With r2SCAN+rVV10, we obtain for Ag₃ScZrTe₅ (space group C2/m) a calculated least direct gap of 0.33 eV.
Calculations on hexagonal indium mononitride with DFT-r2SCAN yield a calculated least direct gap of 0.07 eV. When it is measured, the band gap is 0.7 eV (photoluminescence).
With DFT-HSE06, we obtain for tavorite-type vanadium fluorophosphate a calculated least direct gap of 2.87 eV, a density of 3.33 g/cm³ and an energy above competing phases of 6 meV/atom.
Calculations on ErNi₂ScO₅ (space group P2/c) with DFT-HSE06 (remark: 4f levels left out) yield a calculated least direct gap of 4.68 eV.
Calculations on CPN₃ (space group P6₃/mmc) with r2SCAN+rVV10 yield a calculated least direct gap of 2.91 eV.
With r2SCAN+U, we obtain for CuFeRh₂O₅ (space group P-6m2) a calculated least direct gap of 0.68 eV.
Calculations on Cu₃Ga₅P₂Se₆ (space group I-43m) with DFT-HSE06 yield a calculated least direct gap of 1.48 eV.
Calculations on Sr3N2 (space group R-3c) with DFT-HSE06 yield a calculated least direct gap of 1.14 eV.
With DFT-HSE06, we obtain for NaMgAlIrO6 (space group R3) a calculated least direct gap of 1.46 eV.
With DFT-HSE06, we obtain for SnReCl₆ (space group P-3) a calculated least direct gap of 2.53 eV.
Calculations on Al₄Nb₃O₁₃F (space group P3) with DFT-HSE06 yield a calculated least direct gap of 5.01 eV.
Calculations on BaCr₂SnS₅ (space group P-1) with DFT-r2SCAN yield a calculated least direct gap of 1.48 eV.
Calculations on GeSi₂O₆ (space group P4₂/mnm) with DFT-r2SCAN yield a calculated least direct gap of 4.70 eV.
With DFT-r2SCAN, we obtain for CaAl2HfO6 (space group Pmc21) a calculated least direct gap of 4.90 eV.
With DFT-HSE06, we obtain for K2NiF4-type Ba₂ZrO₄ a calculated least direct gap of 4.79 eV and a calculated band gap with spin-orbit coupling of 4.60 eV.
Calculations on ScGeNbO6 (space group Pbcn) with DFT-r2SCAN yield a calculated least direct gap of 2.90 eV.